PW91 predicts that Li [Im-3m, #229] (started as I-43d) has a B_0 of 14 GPa. When it is measured, the bulk modulus is 11.5 GPa (compressibility).
MS2 gives FeNiB2 [P2/c, #13] (remark: doubtful: it includes the strain energy of another functional's geometry) an energy relative to the I-4m2 ordering of 28.99 meV per atom.
HSE06 gives In8Te3Se3S2 [P3m1] (+4.5% shear strain between [1-100] and [0001]) a computed band-gap energy of 0.69 eV.
SCAN predicts that LaPd5 [P6/mmm, #191] (+3% biaxial strain in the (0001) plane) has an average DOS within approximately ±0.2 eV of the Fermi level of 0.764 states/eV per atom, a ΔE vs. the undeformed cell of 18.19 meV per atom and a ⟨σ_∥⟩ (tension positive) of 5.291 GPa.
r2SCAN predicts that AgCu4NiSn2 [Pm] (+1.6% biaxial strain in the (010) plane) has a cell parameter a of 4.908 Å, a unit cell dimension b of 4.286 Å, a cell parameter along the c axis of 5.629 Å, a crystallographic density D_x of 9.230 g/cm³, a mean distance to the closest neighbouring atom of 2.629 Å and a minimum first-shell coordination distance d_min of Sn of 2.655 Å.
PBEsol predicts that ordered Ga0.75Al0.25N [P3m1, #156] has a cell parameter a of 3.164 Å, a cell parameter along the c axis of 10.28 Å, a crystallographic density D_x of 5.445 g/cm³, a mean distance to the closest neighbouring atom of 1.924 Å, a minimum first-shell coordination distance d_min of Al of 1.896 Å and a largest Al–ligand distance in the first coordination shell of 1.915 Å.
PBEsol gives MnPd [C2/m] (at 3 GPa) a net magnetic moment μ of 0.00 μB per atom.
PBE predicts that In3AlN2Sb2 [Cmm2, #35] (at 1 GPa) has a V/N of 22.5 Å3/atom.
PBEsol gives P2Se5 [Fdd2, #43] a V/N of 27.9 Å3/atom. When P2Se5 (P21/c) is measured, the volume is 26.97 Å³/atom (295 K, diffraction).
PET-OMat-S (machine-learned potential) predicts that FeCo2NiB2 [Cm, #8] has an arithmetic mean of the Voigt and Reuss shear moduli of 109.4 GPa, a VRH Young's modulus of 286.9 GPa, a Poisson's ratio (Voigt–Reuss–Hill average) of 0.311, a longitudinal wave velocity of the polycrystalline aggregate of 7.058 km s⁻¹, a v_t (polycrystal) of 3.693 km s⁻¹ and a Debye characteristic temperature from elastic data of 596.5 K.
PET-OMAD-S (machine-learned potential) predicts that GaAlBN3 [P3m1] (remark: without LO-TO splitting) has a highest Γ-point phonon frequency of 1079 1/cm.
PBE+D3(BJ) gives ordered In0.4Ga0.6N [C2, #5] (remark: doubtful: it includes the strain energy of another functional's geometry) an enthalpy of formation of -0.30 eV/atom.
PBE0@PBE predicts that ordered Hf0.25Zr0.75O2 [Pmm2, #25] has a computed band-gap energy of 6.88 eV.
LAK gives YbZnS2 [R-3m] an effective mass of electrons of 0.34 m_0.
PBEsol predicts that VNbO4 [P21, #4] (+1% uniaxial strain along [100]) has a largest Nb–ligand distance in the first coordination shell of 1.996 Å and a mean transverse strain ε_trans of -0.351 %.
Stillinger-Weber (force field) gives Cd2Hg6S7Se [Cm, #8] a V/N of 25.4 Å3/atom.
PBEsol gives YPt2InP [P4/nmm, #129] (at 5 GPa) a volumetric change of -3.425 %.
PET-OMat-S (machine-learned potential) gives brannerite-type CdV2O6 [C2/m] a V/N of 12.5 Å3/atom. As measured, it has a volume of 12.01 Å³/atom (diffraction).
PBE+D3(BJ) predicts that WMoO2S2 [P-6m2, #187] (at 6 GPa) has a cell parameter a of 2.941 Å, a cell parameter along the c axis of 10.65 Å, a crystallographic density D_x of 7.822 g/cm³, a mean distance to the closest neighbouring atom of 2.218 Å, a minimum first-shell coordination distance d_min of S of 2.364 Å and a largest S–ligand distance in the first coordination shell of 2.364 Å.
PBEsol predicts that KSe3I [R3m, #160] has an enthalpy of formation of -0.32 eV/atom.
PBEsol gives FeCo2Pt [Pmm2, #25] a net magnetic moment μ of 1.56 μB per atom.
LDA predicts that a 2D sheet of MoS2 has a mean 2D Young's modulus of 140.4 N/m.
PBE+D3 predicts that Mg3P2 [P-3m1] has a lowest optical-branch frequency at the BZ center (negative for an imaginary mode) of 158.5 1/cm.
optB88-vdW predicts that a 2D sheet of MoReSe4 (+1.5% uniaxial strain along a shortest lattice vector) has an electron work function of 4.54 eV.